DFT results

Task: estimate the PBE+U result for the lithium magnesium vanadium oxide Li2MgV3O8 (P31c).
Answer: total magnetic moment per atom 0.21 μB per atom

Q: What does optB88-vdW give for CoPt2NiAl4 (I4mm)?
A: The total magnetic moment per atom is 0.07 μB per atom.

Q: What does rVV10 give for VFeP2S6 (C2) (at 2 GPa)?
A: The total magnetic moment per atom is 0.10 μB per atom.

Task: estimate the DFT-r2SCAN result for CdCl2-type nickel dichloride.
Answer: total magnetic moment per atom 0.67 μB per atom

Q: What does PBE+U give for LiNiAs2O7 (P2_1)?
A: The total magnetic moment per atom is 0.09 μB per atom.

Q: What does DFT-PBE give for the aluminum vanadium phosphide Al3V3P8 (R3)?
A: The total magnetic moment per atom is 0.57 μB per atom.

Task: estimate the DFT-PBE result for Ta4Mo2RuCo intermetallic (R-3m) (+2% biaxial strain parallel to (0001)).
Answer: total magnetic moment per atom 0.14 μB per atom

Task: estimate the DFT-PBE result for NiFeCo intermetallic (I4mm).
Answer: total magnetic moment per atom 1.65 μB per atom
Experimentally, Fe0.333Co0.333Ni0.333 (alloy, Fm-3m) has a saturation moment per atom of 1.702 μB (5 K, SQUID magnetometry).

Task: estimate the DFT (LDA) result for VFe intermetallic (Pm-3m).
Answer: total magnetic moment per atom 0.35 μB per atom
Experimentally, it has a net moment of 0.41 μB/atom (roughly).

Task: estimate the DFT-PBEsol result for MnFePtNi intermetallic (Pmm2) (-1.5% biaxial strain parallel to (001)).
Answer: total magnetic moment per atom 0.00 μB per atom

Q: What does DFT (LDA) give for MnNiAg2 intermetallic (P4/mmm) (lattice fixed to that of MnNiZn2)?
A: The total magnetic moment per atom is 0.77 μB per atom.

Q: What does DFT-PBEsol give for the titanium chromium selenide TiCrSe2 (P-3m1)?
A: The total magnetic moment per atom is 0.97 μB per atom.

Task: estimate the PBE+U result for LiAgNi2O4 (P63/mmc).
Answer: total magnetic moment per atom 0.25 μB per atom

Task: estimate the DFT-PBE result for the calcium nickel gallium germanide Ca2NiGaGe2 (Pnnm).
Answer: total magnetic moment per atom 0.00 μB per atom

Q: What does WC give for the niobium vanadium oxide Nb3VO8 (C222)?
A: The total magnetic moment per atom is 0.05 μB per atom.

Task: estimate the PBE+U result for Sr2FeSi2O7 (P-421m).
Answer: total magnetic moment per atom 0.00 μB per atom

Q: What does DFT (LDA) give for Ni2SiO4 (nickel(II) orthosilicate) (Fd-3m) (FM ordering)?
A: The total magnetic moment per atom is 0.57 μB per atom.

Task: estimate the LDA+U result for the lanthanum iron aluminum oxide La2FeAlO6 (P4/mmm) (remark: doubtful).
Answer: total magnetic moment per atom 0.48 μB per atom

Q: What does TPSS give for LaFeO3 (Pm-3m)?
A: The total magnetic moment per atom is 0.52 μB per atom.
In the lab, LaFeO3 (orthorhombic perovskite, Pnma) shows a saturation moment per atom of 0.0088 μB (single crystal, in a saturating field, weak ferromagnetic moment of canted antiferromagnet).

Q: What does DFT-PBEsol give for L12 Ni3Fe (Pm-3m) (+3% biaxial strain in the (001) plane, other dimensions held)?
A: The total magnetic moment per atom is 1.19 μB per atom.
Measurements on unstrained Ni3Fe (Cu3Au type, Pm-3m) find a saturation moment per atom of 1.2 μB (ordered, approximate).

Task: estimate the SCAN result for the molybdenum manganese phosphide MoMnP2 (P-3m1) (lattice fixed to that of CrMnP2).
Answer: total magnetic moment per atom 0.43 μB per atom

Task: estimate the DFT-PBE result for Ca3LaFe8 intermetallic (P-4m2).
Answer: total magnetic moment per atom 1.13 μB per atom

Q: What does DFT-PBE give for TiMn2 (P63/mmc) (-1.2% biaxial strain in the (0001) plane)?
A: The total magnetic moment per atom is 0.22 μB per atom.

Q: What does DFT-PBEsol give for Pb2TiCrO6 (P4/mmm)?
A: The total magnetic moment per atom is 0.20 μB per atom.